ThSeF2 in Pmmn was studied in DFT-r2SCAN, where its density equals 8.349 g/cm³, its mean distance to the nearest neighbour equals 2.590 Å, its lattice constant a equals 4.157 Å, its lattice constant b equals 5.463 Å, its lattice constant c equals 6.114 Å and its mean distance from the Se site to its 16 nearest neighbours equals 3.275 Å.
Mn4HgGaC2 in P-6m2 was studied in DFT-r2SCAN, where its net moment equals 1.3 μB/atom.
Ag2TcF6 in P-3m1 was studied in DFT-PBEsol, where its energy of formation equals -1.4 eV/atom.
Within DFT-r2SCAN, PtCu2Al3 in P4/mmm is found to have a volume of 14 Å³/atom.
Rb2LiNiF6 in Fm-3m (↑↓↑↓ spin stacking of (001) planes) was studied in DFT-HSE06 (remark: doubtful: the cells may differ in a second way, such as a distortion that only some of them made, so their differences needn't come from the stated change), where its largest spin moment on one atom equals 0.866 μB.
YNi2Ge2 in I4/mmm was studied in DFT-r2SCAN, where its density equals 7.343 g/cm³, its mean distance to the nearest neighbour equals 2.494 Å, its lattice constant a equals 4.041 Å, its lattice constant c equals 9.737 Å and its mean distance from the Ni site to its 4 nearest neighbours equals 2.337 Å. Measurements on it find a = 4.042, c = 9.776 Å (ThCr2Si2 type).
Within DFT-r2SCAN, VAu2 in Cmcm (+3.6% biaxial strain in the (010) plane) (remark: doubtful) is found to have an energy relative to the unstrained cell of 33.39 meV/atom and a mean in-plane stress, positive in tension of 7.982 GPa.
C10H6F6N2O2 in P-1 was studied in r2SCAN+D4 (remark: doubtful), where its mean electron mass equals 2.38 m_e.
Within DFT-r2SCAN, Ti4CdAu in Pmmn (remark: doubtful: it relaxed to a cell whose proportions differ from the given one's by over 8%) is found to have a bulk modulus of 126 GPa.
Within HSE06+D3(BJ), V2MoWS8 in Pmm2 is found to have a density of states within about 0.4 eV of the Fermi level of 0.304 states/eV per atom.
Within Vashishta (force field), 33R-silicon carbide is found to have a volume of 10 Å³/atom. When SiC (P3m1) is measured, the volume is 10.34 Å³/atom (diffraction).
Nb8Mo6FeNi in Fmmm (pressure: 3 GPa) was studied in DFT-PBEsol, where its density of states within about 0.4 eV of the Fermi level equals 0.773 states/eV per atom.
rhombohedral LaGaO3 in R-3c was studied in DFT-r2SCAN, where its computed band gap equals 4.4 eV. As measured, LaGaO3 (orthorhombic perovskite, Pnma) has a band gap of 4.4 eV.
Fr2PdF6 in Fm-3m was studied in DFT-r2SCAN, where its hole mass (harmonic mean over directions) equals 3.599 m_e and its median energy of the optical transitions equals 11.16 eV.
Within HSE06+D3(BJ), NaHSe (sodium hydrogen selenide) in P4mm is found to have a computed band gap of 2.8 eV.
Be2Zn5S7 in R3m was studied in DFT-PBEsol, where its mean electron mass equals 0.24 m_e.